First-principles data

| compound | symmetry | case | lab value | functional | remark | result |
|---|---|---|---|---|---|---|
| rocksalt NbC | Fm-3m, no. 225 | indium-for-niobium substitution, 1 in 16 | - | PBEsol+DMFT | - | highest long-lived on-site d-electron moment in the paramagnetic (PM) phase 0.083 Bohr magnetons; maximum equal-time d-shell moment 1.655 Bohr magnetons |
| BaRh6Ge4 | P-6m2, no. 187 | neutral antisite rhodium on the germanium sublattice (9-fold site), 33-atom cell, from the pure elements | - | r²SCAN+D3(BJ)-ATM | - | ΔE_f 4.06 eV |
| InCoTiS3 | P21/m, no. 11 | neutral antisite indium on the cobalt sublattice, 36-atom cell, from the pure elements | - | optPBE-vdW | doubtful: it includes the strain energy of another functional's geometry | ΔE_f 1.63 eV |
| SrSnO3 | Imma, no. 74 | phosphorus-for-oxygen substitution (4-fold site), 2.78% P | - | mBEEF | - | total spin magnetic moment of the cell 1 Bohr magnetons; largest local magnetic moment (spin contribution) 0.361 Bohr magnetons |
| Cs2PdS2 | Immm | (010) surface, 18.4 Å film | - | HSE12s | - | calculated minimum vertical band gap 1.878 eV |
| SnSe | P21/m, no. 11 | isolated sheet, 2 layers | SnSe (alpha phase monolayer, staggered black-phosphorus type, Pnma): band gap = 2.12 eV (monolayer, film, 4.2 K, scanning tunneling spectroscopy) | DFT (PBEsol) | doubtful: the cells may differ in a second way, such as a distortion that only some of them made, so their differences needn't come from the stated change | calculated energy band gap 0.86 eV |
| Au2ZnAt4 | I-42m, no. 121 | - | - | PET-MAD-S 1.6 (machine-learned potential) | - | volume 38.5 Å^3/atom |
| LuTlPo2 | R-3m | - | - | PET-MAD-S 1.6 (machine-learned potential) | - | bulk elastic modulus 28 GPa |
| CSi7 | C2/m | - | - | r²SCAN-L | - | electronic DOS in a window of about ±0.4 eV centered on the Fermi energy 0.415 states/eV per atom |
| NiAl8 | I4/mmm | Ga substituting for Al (next to 11 Al and 1 Ni), 1 in 24 | - | DFT (r2SCAN) | - | electronic DOS in a window of about ±0.4 eV centered on the Fermi energy 0.399 states/eV per atom |
| SrIrSi2Ge | Fmm2, no. 42 | - | - | DFT (PBEsol) | - | electronic DOS in a window of about ±0.4 eV centered on the Fermi energy 0.369 states/eV per atom; energy relative to the composition-weighted average of SrIrGe3 and SrIrSi3 in their I4mm forms -7.195 meV/atom |
| Zr3Rh2PdAlIn2 | Amm2, no. 38 | - | - | DFT-LDA | - | electronic DOS in a window of about ±0.4 eV centered on the Fermi energy 0.519 states/eV per atom |
| Ti7Nb3 | C2/m, no. 12 | - | Ti0.7Nb0.3 (alloy, β, Im-3m): Young's modulus = 66 GPa (polycrystal, annealed 800 C, water quenched); Ti7Nb3 (alloy, Im-3m): Debye temperature = 233 K (calorimetric, relaxation calorimetry) | PET-OMat-S (machine-learned potential) | - | shear modulus (VRH average) 12.43 GPa; polycrystalline Young's modulus (Hill) 35.96 GPa; Poisson's ratio ν_H in the Hill approximation 0.447; polycrystalline longitudinal elastic wave velocity v_l 4.693 km/s; v_t (polycrystal) 1.458 km/s; θ_D from the mean sound velocity 190.7 K |
| La3Y5Bi4As2Te2 | Cm, no. 8 | - | - | EV93 | - | calculated energy band gap 0.00 eV |
| ordered Mg0.125Cd0.25Zn0.625O | Pm, no. 6 | neutral interstitial oxygen, 32-atom cell | - | DD-r²SCANH | - | calculated largest gap near E_F 2.736 eV; calculated E_LUMO − E_HOMO 2.736 eV |
| tetragonal Ru2Ge3 | - | sulfur-for-germanium substitution (5-fold site), 1 in 24 | - | hybrid DFT (HSE06) | doubtful: it includes the strain energy of another functional's geometry | substitution energy 2.11 eV |
| WCrB2 | I41md, no. 109 | (110)-oriented surface, 4.3 Å film | - | DFT (PBEsol) | - | γ_surf 3.07 J m⁻² |
| UGa3 | Pm-3m, no. 221 | neutral boron at an interstitial site, 32-atom cell, U-rich | - | PET-OMat-S (machine-learned potential) | - | ΔE_f 1.38 eV |
| ZrF4 | P21/c | - | - | sX-LDA | - | calculated energy band gap 8.12 eV |
| ScOCl | - | bromine-for-chlorine substitution in a sheet, 1 in 8 | - | mTASK | - | ionization potential (IP) 8.56 eV |
| ordered In0.2Ga0.8P | R3m, no. 160 | - | - | MACE-MPA-0+D3(BJ) (machine-learned potential) | - | volume 21.4 Å^3/atom |
| ZrIr2In | I4/mmm, no. 139 | (100)-oriented surface, 8.6 Å film | - | v2-sregTM | - | work function φ 4.20 eV |
| Lu5Ir2 | C2/c, no. 15 | (001)-oriented surface, 3.5 Å film | - | DFT (r2SCAN) | - | calculated energy band gap 0.00 eV |
| InGa3Al2As6 | Pm, no. 6 | neutral gallium vacancy defect (site 2 of 3), 48-atom cell, from the pure elements | - | DFT (PBEsol) | doubtful | ΔE_f 3.30 eV |
| Mg5Rh4Bi | P4/mmm, no. 123 | platinum-for-rhodium substitution (14-fold site), 1 in 16 | - | rev-vdW-DF2 | - | electronic DOS in a window of about ±0.4 eV centered on the Fermi energy 0.499 states/eV per atom |
| SrMgPd2Ga | I-4m2, no. 119 | neutral antisite palladium on the gallium sublattice, 25-atom cell, from the pure elements | - | DFT (PBEsol) | - | ΔE_f 0.40 eV |
| dolerophanite (Cu2SO5) | - | - | ordered moment = 0.86 μB (monoclinic dolerophanite, for Cu, 1.5 K, neutron powder diffraction) | DFT (r2SCAN) | - | largest local magnetic moment (spin contribution) 0.703 Bohr magnetons |
| Ba2MgSeO6 | Fm-3m, no. 225 | neutral magnesium vacancy defect, 40-atom cell, from the pure elements | - | r²SCAN+D3(BJ) | - | ΔE_f 7.39 eV |
| Hg2Zn3Se5 | Imm2 | - | - | Stillinger-Weber (force field) | - | shear modulus (VRH average) 23.32 GPa; polycrystalline Young's modulus (Hill) 61.88 GPa; Poisson's ratio ν_H in the Hill approximation 0.327; polycrystalline longitudinal elastic wave velocity v_l 3.691 km/s; v_t (polycrystal) 1.873 km/s; θ_D from the mean sound velocity 214.4 K |
| LiInI4O12 | - | Sn substituting for I (site 2 of 2) in a sheet, 1 in 8 | - | PBEsol+U | doubtful | ionization potential (IP) 6.79 eV |
| Ca2PtNi3 | R-3m, no. 166 | neutral nitrogen at an interstitial site, 24-atom cell | - | MS2 | - | electronic DOS in a window of about ±0.4 eV centered on the Fermi energy 0.651 states/eV per atom |
| cubic ZnO2 | - | - | ZnO2 (Pa-3): band gap = 4.5 eV (nanostructure, optical measurement) | hybrid DFT (HSE06) | - | calculated energy band gap 4.46 eV |